At the PBEsol level, ScYAl2O6 [P-3m1] (at 2.5 GPa) shows a directionally averaged hole effective mass (harmonic mean) of 1.157 m_0.

At the r2SCAN+rVV10 level, orthorhombic barium chloride (+1.5% biaxial strain in the (100) plane, other dimensions held) shows a calculated energy band gap of 5.59 eV.

According to LDA, GaAlIn4N3P3 [P3m1] has a lattice parameter a of 3.684 Å, a lattice parameter c of 36.66 Å, a ρ of 5.324 g/cm³ and an avg. NN distance r_NN of 2.157 Å.

According to r2SCAN+D3(BJ)-ATM, rhombohedral perovskite potassium niobate (started as R3m) has a heat of formation of -2.81 eV atom⁻¹. Measurements on KNbO3 (orthorhombic perovskite, Amm2) find a formation enthalpy of -1336 kJ/mol (powder, 298 K, oxide melt solution calorimetry with thermochemical cycle).

At the PBE level, Fe2Co2PtNi [P4mm] shows a net magnetization of 1.67 μB per atom.

At the PBEsol level, zinc-blende AlP [F-43m] shows a static dielectric constant κ of 10.5. Experiment gives AlP (F-43m) a static permittivity of 9.8 (zincblende, 298 K).

According to PBE, SnMn2W [Fm-3m] (+2.4% biaxial strain in the (001) plane) has a ρ of 11.77 g/cm³, an avg. NN distance r_NN of 2.665 Å, a min. Mn–1NN distance of 2.665 Å, a distance from Mn to its farthest first-shell neighbor of 2.665 Å and an ε_zz (z normal to the (001) plane) of -1.853 %.

At the MACE-MPA-0 (machine-learned potential) level, Zn6S3Se2Te [P3m1] shows a shear modulus (VRH average) of 25.17 GPa, a modulus of elasticity (Hill average) of 65.79 GPa, a single-crystal elastic constant C11 of 95.37 GPa, a single-crystal elastic constant C12 of 38.07 GPa, a single-crystal elastic constant C13 of 32.98 GPa and a single-crystal elastic constant C33 of 112.8 GPa.

At the Stillinger-Weber (force field) level, ordered CdSe0.5Te0.5 [P3m1] shows a mean atomic volume of 30.7 Å^3/atom.

According to PBEsol, InV2C [P6_3/mmc] (-1.5% uniaxial strain along [1-100]) has a lattice parameter a of 2.955 Å, a lattice parameter c of 13.50 Å, a ρ of 7.375 g/cm³, an avg. NN distance r_NN of 2.223 Å, a min. V–1NN distance of 2.004 Å and a distance from V to its farthest first-shell neighbor of 2.018 Å.

According to optB88-vdW, S [C2/m] (remark: doubtful: the k-mesh, or the interpolation on it, may be too coarse) has a N(E) within ~0.2 eV of E_F of 0.182 states/eV per atom and an average Fermi velocity of 5.298 10⁵ m/s.

At the GFN1-xTB (tight binding) level, beta-silicon nitride (+2.25% biaxial strain in the (11-20) plane) shows a mean atomic volume of 11.6 Å^3/atom. When unstrained Si3N4 (P63/m) is measured, the volume is 10.42 Å³/atom (diffraction).

According to PBE, ordered Ba0.5Ca0.5TiO3 [P4mm] (remark: doubtful) has a conduction-band effective mass of 0.71 m_0.

According to PBEsol, cubic Laves phase SrPd2 [Fd-3m] has a ρ of 8.472 g/cm³, an avg. NN distance r_NN of 2.909 Å, a lattice parameter a of 7.781 Å and a mean bond length between the Pd site and its 6 nearest neighbours of 2.751 Å. When SrPd2 (Fd-3m) is measured, the density is 8.474 g/cm³ (Cu2Mg type (C15)) and a = 7.826 Å (C15 Cu2Mg type).

According to r2SCAN, RuTiO3 [R-3] (remark: doubtful) has a directionally averaged hole effective mass (harmonic mean) of 2.770 m_0.

At the MACE-MPA-0 (machine-learned potential) level, Al10Co3PtRh [Pm] shows a shear modulus (VRH average) of 66.87 GPa and a modulus of elasticity (Hill average) of 172.2 GPa.

According to LDA, ordered In0.5Ga0.5N [P3m1] (remark: doubtful: it includes the strain energy of another functional's geometry) has a heat of formation of -0.38 eV atom⁻¹.

According to SevenNet-0 (machine-learned potential), ordered Sr0.5Ca0.5TaO3 [P4/mmm] has a single-crystal elastic constant C44 of 31.49 GPa, a Hill-averaged Poisson ratio of 0.352, a polycrystalline P-wave velocity of 5.941 km s⁻¹, a transverse sound velocity v_t of the polycrystalline aggregate of 2.837 km s⁻¹ and a Debye temperature Θ_D from the average sound velocity of 401.3 K.

According to PET-MAD-S 1.6 (machine-learned potential), In4Cu [C2/m] (remark: doubtful: it relaxed to a cell whose proportions differ from the given one's by over 8%) has a shear modulus (VRH average) of 4.43 GPa, a modulus of elasticity (Hill average) of 12.89 GPa, a Hill-averaged Poisson ratio of 0.454, a polycrystalline P-wave velocity of 2.631 km s⁻¹, a transverse sound velocity v_t of the polycrystalline aggregate of 0.761 km s⁻¹ and a Debye temperature Θ_D from the average sound velocity of 91.24 K.

According to PBE, Pt3Fe [Pm-3m] (on the lattice of Co3Fe) has a N(E) within ~0.2 eV of E_F of 1.085 states/eV per atom, an average Fermi velocity of 3.735 10⁵ m/s, a spin polarisation near the Fermi level of -31.05 % and a largest atomic spin magnetic moment of 2.411 μ_B. As measured, unstrained Pt3Fe (Cu3Au type, Pm-3m) has an ordered moment of 3.3 μB (for Fe, atomically ordered, neutron diffraction).

At the r2SCAN level, alpha-zirconium (+1% uniaxial strain along [0001]) shows a N(E) within ~0.2 eV of E_F of 0.860 states/eV per atom, an average Fermi velocity of 3.361 10⁵ m/s, a strain-induced change in total energy of 0.938 meV/atom and an applied uniaxial stress (σ > 0 for tension) of 1.257 GPa.

According to r2SCAN+D3(BJ)-ATM, ordered MoSe1.25Te0.75 [Pm] (-0.5% biaxial strain in the (001) plane) (remark: doubtful) has an ε_∞ (isotropic average) of 13.71 and an orientationally averaged refractive index in the long-wavelength limit of 3.703.

According to revPBE+D3, Al2Ga3InN6 [P-4m2] (+3% biaxial strain in the (001) plane, other dimensions held) has a calculated energy band gap of 1.19 eV.

According to MACE-MPA-0 (machine-learned potential), ordered TiTa0.5Nb0.5O4 [C2/m] (remark: without LO-TO splitting) has a maximum zone-center phonon frequency (no LO-TO splitting) of 611 cm-1.

At the PBEsol level, L11 PdPt [R-3m] (-2% biaxial strain in the (0001) plane) shows an ε_zz (z normal to the (0001) plane) of 2.201 %.

At the PBE level, HgMn6Sm12 [Im-3] shows a mean atomic volume of 25.6 Å^3/atom.

At the rev-vdW-DF2 level, CrWTe4 [P-6m2] (-2.4% biaxial strain in the (0001) plane) (remark: doubtful: the cells may be in different spin or electronic states, so their differences needn't come from the stated change) shows a lattice parameter c of 13.95 Å, a ρ of 8.400 g/cm³, an avg. NN distance r_NN of 2.684 Å, a min. W–1NN distance of 2.732 Å, a distance from W to its farthest first-shell neighbor of 2.732 Å and an ε_zz (z normal to the (0001) plane) of 1.075 %.

According to SevenNet-l3i5 (machine-learned potential), NiRuSi2 [P2_1] has a shear modulus (VRH average) of 62.30 GPa and a modulus of elasticity (Hill average) of 170.4 GPa.

At the PET-MAD-S 1.6 (machine-learned potential) level, TlHF2 [P4/mmm] shows a mean atomic volume of 17.7 Å^3/atom.

According to LDA, ZrSi3C4 [P3m1] has a conduction-band effective mass of 0.65 m_0.

At the PET-OMat-S (machine-learned potential) level, Ni2PdPtGe4 [Pm] shows a K_0 of 129 GPa.

At the PBEsol level, ZnCd5S5Se [P2] (+3% uniaxial strain along [001]) shows a calculated direct band gap of 0.935 eV.